[DFT (PBE)] hexagonal ZnY6Ag (space group P-6m2): ρ = 5.347 g/cc, mean NN distance = 3.283 Å, a = 6.886 Å, lattice parameter c = 5.343 Å, mean Zn-site bond distance (CN = 12) = 3.362 Å
[DFT (PBEsol)] tetragonal TaSe4 (space group P4/mcc): volume = 22.0 Å³/atom
[rigid-ion Morse (force field)] cubic BaSrTi2O6 (space group Fm-3m), ε_biax = +0.75% in the (001) plane: volume = 12.6 Å³/atom
[DFT (LDA)] Bi3SbTe6 (space group R3m), -1.5% biaxial strain in the (0001) plane: volume = 32.3 Å³/atom
[BLYP] tetragonal Hf3Ti5N8 (space group P4mm) (remark: doubtful: it includes the strain energy of another functional's geometry): E_f = -1.64 eV/atom
[PET-OMat-S (machine-learned potential)] trigonal Ti3Mo3Al2C4 (space group P3m1): bulk modulus B0 = 179 GPa
[DFT (PBE)] rhombohedral In3ScO6 (space group R-3), R-3-ordered, unlike-pair fraction 50%: conduction-band effective mass = 0.25 m_e
[DFT (PBE)] orthorhombic HfZrAs4 (space group Pmn2_1), ε_biax = +1.5% in the (100) plane: D(E) averaged from about 0.4 eV below to about 0.4 eV above EF = 0.171 states/eV per atom
[rigid-ion Morse (force field)] monoclinic ZrTiO4 (space group Cm), ε_biax = +2.4% in the (010) plane: strain energy per atom = 16.66 meV/atom, ⟨σ∥⟩ (tension positive) = 7.699 GPa
[SevenNet-0 (machine-learned potential)] hexagonal Cu2Br3I (space group P-6m2): volume = 28.7 Å³/atom
[PET-OMAD-S (machine-learned potential)] tetragonal GeSc2Se2Te2 (space group I-4m2), uniaxial [100] strain of +1%: strain energy per atom = 1.041 meV/atom, uniaxial normal stress (compression negative) = 1.287 GPa
[PET-OMat-S (machine-learned potential)] NbSSe (space group P-3m1), P-3m1 order with 10% unlike pairs (remark: doubtful: it includes the strain energy of another functional's geometry): energy measured from that of the P-6m2 ordering with an unlike-pair fraction of 30% = -5.331 meV/atom
[r2SCAN+D3(BJ)] In3GaSe4, sheet (remark: doubtful): valence band maximum below the vacuum level = 6.25 eV
[MACE-MPA-0 (machine-learned potential)] CaCu5-type ThIr5: E_f = -0.41 eV/atom
[DFT (PBEsol)] monoclinic GeSi2 (space group Cm), uniaxial [100] strain of +2%: a = 14.77 Å, length of lattice vector b = 3.880 Å, lattice parameter c = 9.236 Å, ρ = 3.364 g/cc, mean NN distance = 2.374 Å, minimum first-shell distance around Ge = 2.396 Å
[DFT (LDA)] rhombohedral ZrWSiN (space group R3m): volume = 13.7 Å³/atom
[DFT (PBEsol)] rhombohedral PbRuO3 (space group R3m) (remark: not the ground state): D(E) averaged from about 0.2 eV below to about 0.2 eV above EF = 0.577 states/eV per atom, spin polarization P close to the Fermi level = -7.70 %, maximum local spin moment = 0.967 Bohr magnetons
[DFT (PBE)] zinc-blende GaN: volume = 12.2 Å³/atom [measured: GaN (P63mc): volume 11.52 Å³/atom (diffraction)]
[DFT (LDA)] trigonal NbMoSe3Te (space group P3m1), ε_biax = -0.8% in the (0001) plane: D(E) averaged from about 0.2 eV below to about 0.2 eV above EF = 0.724 states/eV per atom, strain energy per atom = 1.888 meV/atom, ⟨σ∥⟩ (tension positive) = -1.477 GPa
[DFT (PBEsol)] Ge11Si (space group Cm): volume = 22.7 Å³/atom
[SCAN] SnNb2S6, two-dimensional crystal: E_vac − EF = 5.72 eV
[PET-OMAD-S (machine-learned potential)] orthorhombic Ta2O5 (space group Pmmn), uniaxial [010] strain of +2.25% (remark: doubtful): strain energy per atom = 5.248 meV/atom, uniaxial normal stress (compression negative) = 5.436 GPa
[DFT (PBE)] Ti2AlC MAX phase (space group P6_3/mmc), at 12 gigapascals: volume strain εV = -7.191 %
[DFT (PBE)] CrWN2 (space group P-6m2), -1.5% biaxial strain in the (0001) plane, other dimensions held: D(E) averaged from about 0.2 eV below to about 0.2 eV above EF = 0.758 states/eV per atom, average electron speed at the Fermi level = 3.626 10⁵ m/s, maximum local spin moment = 0.000 Bohr magnetons
[DFT (PBEsol)] cubic AuMnSb (space group F-43m) (remark: not the ground state; doubtful: it includes the strain energy of another functional's geometry): E_f = 0.13 eV/atom
[DFT (PBEsol)] rhombohedral Ru4GeSi3 (space group R3), (11-20)-plane biaxial strain: +3.6%, cell clamped out of plane (remark: without LO-TO splitting): ω_max(Γ) = 414 cm^-1
[GW (G₀W₀@PBE)] layered hexagonal AlN, at 10 gigapascals: computed lowest direct bandgap = 5.341 eV [measured: AlN (F-43m): smallest direct gap 5.93 eV (film, spectroscopic ellipsometry)]
[PBE+D3(BJ)] trigonal Sn3S5Se (space group P3m1) (remark: without LO-TO splitting): ω_max(Γ) = 346 cm^-1
[DFT (PBEsol)] hexagonal Co2AgAu (space group P-6m2), uniaxial [1-100] strain of +1.5%: net spin moment = 0.91 μB/atom
[hybrid DFT (HSE06)] trigonal CdZnO2 (space group P3m1): computed lowest direct bandgap = 1.503 eV
[DFT (LDA)] monoclinic Pt3Ni4 (space group Cm), ferromagnetic configuration: computed energy band gap = 0.00 eV
[DFT (PBE)] trigonal In2AlSb3 (space group P-3m1): volume = 27.3 Å³/atom